| Compound | Symmetry | Theory | Remark | Result | experimental value |
|---|---|---|---|---|---|
| rubidium chlorate (RbClO<sub>3</sub>) | R3m | BLYP | it relaxed far from the starting structure | computed E<sub>gap</sub> 5.32 eV | - |
| stannite copper cobalt tin sulfide | - | revPBE | without LO-TO splitting | ω<sub>max</sub>(Γ) 306 cm⁻¹ | - |
| niobium (Nb) | - | HSE06+D3 | from a calculation that gave no moduli | single-crystal elastic constant C11 288 GPa; single-crystal elastic constant C12 153 GPa; single-crystal elastic constant C13 153 GPa; single-crystal elastic constant C33 288 GPa | C11 246.5 GPa (bcc, single crystal, 300 K, adiabatic), C12 139 GPa (bcc, single crystal) |
| monoclinic copper(II) fluoride | - | BEEF-vdW | - | ΔH<sub>f</sub> -1.62 eV/atom | formation enthalpy -543 kJ/mol (298 K) |
| monoclinic hafnium oxide | - | B3LYP | - | V/N 11.9 Å3/atom | volume 11.53 Å³/atom (diffraction) |
| TlHgCl3 | Pnma | r²SCANh | - | computed E<sub>gap</sub> 3.79 eV | band gap 2.74 eV (single crystal, 292 K, optical absorption edge) |
| spinel MnCr2S4 | Fd-3m | HSE06 hybrid DFT | - | spin moment at the Mn site 4.30 μ_B; spin moment at the Cr site 2.93 μ_B | ordered moment 4.7 μB (for Mn, at 4.2 K, by neutron diffraction), ordered moment 3 μB (for Cr, at 4.2 K, by neutron diffraction) |
| YNiAl | P-62m | optB86b-vdW | - | ΔH<sub>f</sub> -0.63 eV/atom | - |
| K<sub>3</sub>Ta<sub>2</sub>AsSe<sub>11</sub> | Cc | r²SCAN+D4 | - | V/N 28.1 Å3/atom | volume 27.78 Å³/atom (diffraction) |
| ZrGeO4 | I41/a | vdW-DF-cx | - | G (polycrystalline average) 92.6 GPa; tensile modulus (isotropic) 244 GPa; orientation-averaged Poisson's ratio 0.317; single-crystal elastic constant C11 404 GPa; single-crystal elastic constant C12 173 GPa; single-crystal elastic constant C13 136 GPa | - |
| rock salt europium sulfide | Fm-3m | HSE06 hybrid DFT | - | magnetization M 3.50 μB/atom | saturation moment per atom 3.45 μB (extrapolated to 0 K) |
| calcite-type cobalt carbonate | - | vdW-DF3-opt2 | - | spin moment at the Co site 2.45 μ_B | - |
| NdGaO3 | Pnma | B3LYP | the highest polar mode's | zone-centre transverse optical phonon frequency 564 cm⁻¹ | - |
| thiospinel zinc thiochromite | - | r2SCAN meta-GGA | - | a 10.002 Å | a = 9.98 Å (spinel) |
| yttrium orthovanadate (YVO<sub>4</sub>) | I4<sub>1</sub>/amd | rev-vdW-DF2 | - | V/N 13.4 Å3/atom | volume 13.28 Å³/atom (diffraction) |
| dichromium nitride (Cr<sub>2</sub>N) | P-31m | revPBE | - | V/N 10.0 Å3/atom | volume 9.97 Å³/atom (diffraction) |